Compound, Space group, Case, Method, Remark, Result, experiment
Mo2VReTe8, Imm2, -2% biaxial strain in the (010) plane, r²SCAN+rVV10, -, "hole mass (harmonic mean over directions) 1.583 m_e; energy relative to the unstrained cell 10.21 meV/atom; mean in-plane stress, positive in tension -3.248 GPa", -
ordered Mg0.25Cd0.75Te, R3m, -, DD-RSH-CAM, -, calculated smallest direct gap 2.012 eV, -
MnGa4, Im-3m, -, PBEsol, -, density of states within about 0.4 eV of the Fermi level 0.415 states/eV per atom; largest spin moment on one atom 1.027 μB, "ordered moment 0.8 μB (for Mn, at 1.5 K, by neutron powder diffraction, on a polycrystal)"
C10H8N2, P21/c, -, r²SCAN+D3(BJ), -, mean electron mass 4.40 electron masses, -
BaCdTiSe4, P2_1/m, -, SevenNet-0 (machine-learned potential), without LO-TO splitting, top optical phonon 335 cm⁻¹, -
molybdenum trioxide-II, -, -0.5% biaxial strain in the (001) plane, rev-vdW-DF2, -, "median energy of the optical transitions 5.173 eV; energy relative to the unstrained cell 0.525 meV/atom; mean in-plane stress, positive in tension -1.189 GPa", -
Sc3ZrAu2, P4/mmm, -, SOGGA11, -, density of states within about 0.2 eV of the Fermi level 0.857 states/eV per atom, -
LaAu4In2, I4/mmm, -, PET-MAD-S 1.6 (machine-learned potential), without LO-TO splitting, top optical phonon 200 cm⁻¹, -
TaTi2SiC4, P3m1, -, r²SCAN, -, lattice constant a 3.284 Å; lattice constant c 10.88 Å; density 5.768 g/cm³; mean distance to the nearest neighbour 1.982 Å; shortest distance from C to its first shell of neighbours 1.878 Å; longest distance from C to its first shell of neighbours 2.128 Å, -
Zn2InBi2, I4/mmm, -, LDA, -, lowest optical phonon at the zone centre (negative if imaginary) 45.95 cm⁻¹, -
FeS, P63/mmc, -, LDA, -, density of states within about 0.2 eV of the Fermi level 1.040 states/eV per atom, -
MgGa2Te4, Fmm2, -, HSE06, -, onset of strong absorption (10 per μm) 2.454 eV; reflectance at 589 nm 27.09 %; refractive index at 589 nm 3.152; extinction coefficient at 589 nm 0.236; refractive index at 193 nm 2.157; extinction coefficient at 193 nm 2.505, -
Ni8AuAgSn2, P3m1, -, PBEsol, -, density of states within about 0.4 eV of the Fermi level 1.085 states/eV per atom, -
Ca4Ni4Pb, C2/m, -, HSE06, -, calculated band gap 0.00 eV, -
Ag4TeO4S, P213, at 20 GPa, PBEsol, -, mean electron mass 0.35 electron masses, -
SrCr2NiF8, Cmmm, -, SOGGA, -, density of states within about 0.4 eV of the Fermi level 0.459 states/eV per atom; spin polarisation near the Fermi level 8.48 %; largest spin moment on one atom 3.398 μB, -
MoPd8, I4/mmm, -0.75% biaxial strain in the (001) plane, PBEsol, -, "energy relative to the unstrained cell 1.144 meV/atom; mean in-plane stress, positive in tension -1.770 GPa", -
Li3AgY4Se8, P-3m1, -, PET-OMAD-S (machine-learned potential), -, shear modulus (Hill average) 24.91 GPa; Young's modulus (Hill average) 63.12 GPa; elastic constant C11 94.43 GPa; elastic constant C12 32.06 GPa; elastic constant C13 18.80 GPa; elastic constant C33 81.56 GPa, -
hexagonal lithium peroxide, P6_3/mmc, +0.75% uniaxial strain along [1-100], HSE06, -, onset of strong absorption (10 per μm) 6.992 eV; reflectance at 589 nm 5.547 %; refractive index at 589 nm 1.616; extinction coefficient at 589 nm 0.000; refractive index at 193 nm 1.783; extinction coefficient at 193 nm 0.105, -
Sn2GeSe3, C2/c, -, SevenNet-0 (machine-learned potential), -, volume 26.7 Å³ per atom, -
Sr2WAgO6, C2/m, +3.6% uniaxial strain along [001], AM05, -, density of states within about 0.2 eV of the Fermi level 0.343 states/eV per atom, -
MgFeCl6, R-3, spins ferromagnetic, PBEsol, -, density of states within about 0.4 eV of the Fermi level 0.475 states/eV per atom; spin polarisation near the Fermi level -86.87 %; largest spin moment on one atom 1.630 μB, -
ordered CoGe0.4Si0.6, P2/m, -, MACE-MPA-0 (machine-learned potential), -, bulk modulus 202 GPa, -
C2H4N2S2, P2_1/c, -, vdW-DF-cx, -, volume 11.5 Å³ per atom, -